First-principles data

Within DFT (r2SCAN), clinopyroxene magnesium metagermanate (space group C2/c) is found to have a mean atomic volume of 11 Å^3/atom. In experiments on MgGeO3 (C2/c), the volume is 10.88 Å³/atom (293 K, diffraction). Within AM05, Al3PAs2 (space group P3m1) is found to have a mean atomic volume of 22 Å^3/atom. Within r2SCAN+SOC, intermetallic Mg6La4AgAu (space group Fmm2) is found to have a mean atomic volume of 27 Å^3/atom. Within mBEEF, L12 Fe3Ge (-1.6% biaxial strain in the (001) plane) is found to have a mean atomic volume of 12 Å^3/atom. In experiments on unstrained Fe3Ge (P63/mmc), the volume is 12.21 Å³/atom (diffraction). the cesium palladium fluoride Cs2PdF6 (space group P-3m1) (at 10 GPa) was studied in DFT (r2SCAN), where its mean atomic volume equals 15 Å^3/atom. Experimentally, Cs2PdF6 (Fm-3m) at ambient pressure has a volume of 20.25 Å³/atom (diffraction). Within DFT-PBEsol, intermetallic BaCdSn (space group P63/mmc) is found to have a mean atomic volume of 33 Å^3/atom. Within HSE12, hcp Ni (space group P63/mmc) is found to have a mean atomic volume of 12 Å^3/atom. Experimentally, Ni (Fm-3m) has a volume of 10.94 Å³/atom (diffraction). intermetallic BaPt4Al (space group F-43m) was studied in DFT (r2SCAN), where its mean atomic volume equals 19 Å^3/atom.